Calculated properties

When the (10-10) surface of HgS (P63mc) (10.8 Å film) is calculated with revTPSS (remark: doubtful: it includes the strain energy of another functional's geometry), the γ_surf is 0.21 J m-2. When beta-GaSe (P63/mmc) is calculated with r2SCAN+D4 (remark: doubtful: it includes the strain energy of another functional's geometry), the formation energy is -0.68 eV atom⁻¹. Measurements on GaSe (phase not stated) find a formation enthalpy of -145 kJ/mol, or -0.7514 eV/atom (single crystal, 298.15 K, combustion and synthesis calorimetry). We ran PET-OMat-S (machine-learned potential) on the (001) surface of rock-salt LiCl (Fm-3m) (12.9 Å film) and found that its γ_surf is 0.12 J m-2. We ran LDA on a (110)-oriented surface of Sc₂InN₃ (I4/mmm) (film thickness 4.6 Å) and found that its electron affinity (EA) is 3.39 eV. When a neutral N interstitial in Sc3AlIn2N6 (P31m) (36-atom cell, from the pure elements) is calculated with r2SCAN+D3(BJ) (remark: doubtful: it includes the strain energy of another functional's geometry), the energy of formation is 3.22 eV. When a 2D form of WSSe is calculated with PBEsol (remark: doubtful), the electron affinity (EA) is 3.97 eV. When Nb₅VN₆ (P-6) is calculated with BLYP, the formation energy is -1.27 eV atom⁻¹. We ran LDA on the (100) surface of Hf3Si2 (P4/mbm) (10.5 Å film) and found that its average DOS within approximately ±0.2 eV of the Fermi level is 0.907 states/eV per atom. We ran PBE on the (10-10) surface of L11 NiCu (R-3m) (3.6 Å film) and found that its calculated bandgap is 0.00 eV. We ran mBJ on C substituting for N (site 1 of 8) in GeSi5N8 (Pm) (6.25% C) and found that its M_tot per cell is 1 Bohr magnetons and its maximum site-projected spin moment is 0.419 Bohr magnetons. We ran PET-OMAD-S (machine-learned potential) on a 2D form of HfZrS₄ (C2/m) (1 monolayer) (remark: doubtful: it includes the strain energy of another functional's geometry) and found that its formation energy is -1.58 eV atom⁻¹. We ran PBE on a sheet of ZrSn2S6 and found that its electron band mass is 0.68 m₀. When CaAgP (P-62m) is calculated with PBEsol, the lattice constant a is 6.930 angstrom and the cell parameter along the c axis is 4.145 angstrom. In the lab, CaAgP (P-62m) shows a = 7.043, c = 4.161 Å (hexagonal ordered-Fe2P type, 300 K, powder XRD). We ran LDA on the (11-20) surface of InAlN2 (P3m1) (6.6 Å film) and found that its electron affinity (EA) is 4.52 eV. When a neutral Mn vacancy (next to 8 Fe) in Fe2CoMn2 (I4mm) (25-atom cell) is calculated with PBEsol, the average outward movement of the atoms coordinating the defect site is -0.061 angstrom and the maximum host-atom displacement Δr_max is 0.072 angstrom. We ran PBE+D4 on LiAg₄Cl₅ (P-1) and found that its average volume per atom is 20.4 Å3/atom. We ran PBE on MnFeNi₂ (P4/mmm) and found that its average DOS within approximately ±0.2 eV of the Fermi level is 0.761 states/eV per atom, its average electron speed at the Fermi level is 3.643 10⁵ m/s, its near-EF spin polarization is -43.21 %, its polycrystalline shear modulus in the Voigt-Reuss-Hill approximation is 70.64 GPa, its modulus of elasticity (Hill average) is 183.7 GPa and its stiffness matrix element C11 is 254.5 GPa. When a (100)-oriented surface of In₂S₂Se (C2) (film thickness 9.9 Å) is calculated with PBE, the γ_surf is 0.25 J m-2. We ran PBEsol on Na3PS4 (I-43m) and found that its average volume per atom is 20.7 Å3/atom. In the lab, Na3PS4 (P-421c) shows a volume of 21.44 Å³/atom (300 K, diffraction). When a sheet of 6H-CdI2 (P3m1) (4 layers) is calculated with PBE+D3(BJ), the cleaving energy is 0.23 J m-2. We ran rev-vdW-DF2 on a 2D form of PtSSe (P2₁/m) (1 monolayer) and found that its ionization potential is 6.09 eV. When the (010) surface of alpha-PbF2 (Pnma) (7.7 Å film) is calculated with PBEsol, the calculated bandgap is 4.35 eV. Experiment gives bulk PbF2 (phase not stated) a band gap of 5.8 eV (300 K). When a neutral vanadium-site vacancy in VPtSi (F-43m) (calculated in a cell of 24 atoms) is calculated with r2SCAN+rVV10 (remark: doubtful), the average DOS within approximately ±0.4 eV of the Fermi level is 0.492 states/eV per atom, the near-EF spin polarization is 70.42 %, the M_tot per cell is 2.994 Bohr magnetons and the maximum site-projected spin moment is 0.710 Bohr magnetons. When Ti2CSn MAX phase (P63/mmc) is calculated with PBEsol, the average DOS within approximately ±0.4 eV of the Fermi level is 0.478 states/eV per atom. We ran PBE on ScGaO₃ (R32) (remark: doubtful) and found that its reciprocal of the direction-averaged inverse hole effective mass is 1.433 m₀. We ran LDA on Pb₄Sn₂S₄TeSe (Amm2) and found that its reciprocal of the direction-averaged inverse hole effective mass is 0.719 m₀. We ran PBE on a neutral Se-site vacancy (next to 3 Mn and 1 Zn) in MnZnSe₂ (R3m) (calculated in a cell of 28 atoms) (remark: not the ground state) and found that its calculated maximum gap around the Fermi energy is 0.489 eV and its calculated highest occupied to lowest unoccupied eigenvalue gap is 0.489 eV. When K2NiF4-type Ba₂ZrS₄ is calculated with PBEsol, the average volume per atom is 27.2 Å3/atom. When a (001)-oriented surface of θ-alumina (film thickness 22.0 Å) is calculated with HSE06@PBE, the calculated bandgap is 4.58 eV. Experimentally, bulk Al2O3 (θ, C2/m) has a band gap of 7.4 eV. We ran LDA on a (11-20)-oriented surface of GaAl₂As₃ (P3m1) (film thickness 6.0 Å) and found that its electron affinity (EA) is 5.10 eV. When a (010)-oriented surface of Sc₂AlInN₄ (Cm) (film thickness 7.8 Å) is calculated with MACE-MPA-0 (machine-learned potential), the γ_surf is 1.96 J m-2. We ran PBEsol on a (010)-oriented surface of calcium metavanadate (CaV₂O₆) (C2/m) (film thickness 3.7 Å) and found that its calculated bandgap is 2.45 eV.